| formula | symmetry | case | theory | computed band gap [eV] | measured |
|---|---|---|---|---|---|
| Be2MgP2 | No. 164 | - | DFT-PBE | 0.68 | - |
| Pb2HfZrO6 | P4/mmm | - | DFT (LDA) | 2.38 | - |
| WZ AlAs | - | - | DFT-r2SCAN | 2.12 | AlAs (F-43m): band gap = 2.16 eV |
| VPtS2Se2 | C2/m | +3% uniaxial strain along [001] | optB88-vdW | 0.00 | - |
| CoFe | No. 166 | fixed IrCo cell | DFT-PBEsol | 0.00 | unstrained CoFe (phase not stated): band gap = 0 eV (metallic, no gap) |
| In2PSb | No. 156 | - | HSE03 | 0.00 | - |
| NiCoRu | No. 11 | biaxial ε_∥ = +1%, (100) plane | vdW-DF2 | 0.00 | - |
| Ga3In2As5 | No. 160 | - | DFT-r2SCAN | 0.19 | Ga0.6In0.4As (alloy, F-43m): band gap = 0.9 eV (polycrystal, direct, n-type, extrapolated to 0 K, optical absorption) |
| Ag2CdPb | Pmm2 | - | DFT (LDA) | 0.00 | - |
| CaF2-type NiSi2 | - | +2.25% shear, axes [001] and [110] | DFT (LDA) | 0.00 | - |
| NiRb2F6 | No. 225 | - | PBE0 | 5.19 | - |
| high tridymite (SiO2) | - | uniaxial strain ε = -1.2% along [11-20] | DFT-PBEsol | 5.41 | unstrained SiO2 (P3121): band gap = 8.6 eV (XPS valence edge plus core-level electron energy loss onset) |